AcHf2N3 (P-3m1)
functional: r²SCAN
bulk modulus B: 190 GPa

Ca3Pt9Sc7 (R3m)
functional: r²SCAN
bulk modulus B: 96 GPa

Ga5LaPb (P4/nmm)
functional: PBEsol
bulk modulus B: 49 GPa

Gd2HfMgO8Rb4 (Cmcm)
functional: r2SCAN+rVV10
bulk modulus B: 92 GPa

2H-molybdenum(IV) telluride (P6_3/mmc)
functional: r2SCAN+rVV10
bulk modulus B: 37 GPa
expt.: bulk modulus = 39.4 GPa (by x-ray diffraction under pressure, on a powder)

Gd3O6Ti (Ia-3)
functional: r²SCAN
bulk modulus B: 146 GPa

Na2Sc3Te4 (P-3m1)
functional: r2SCAN+rVV10
bulk modulus B: 27 GPa

Hg5SeTe4 (R3m)
functional: r2SCAN+rVV10
bulk modulus B: 45 GPa

Ca2Ru3O8 (R3m)
functional: r²SCAN
bulk modulus B: 132 GPa

BaRhSb (P2_13)
functional: r²SCAN
bulk modulus B: 61 GPa

Be2Sc (Fd-3m)
functional: r²SCAN
bulk modulus B: 93 GPa

GeLa2S (R-3m)
functional: r²SCAN
bulk modulus B: 64 GPa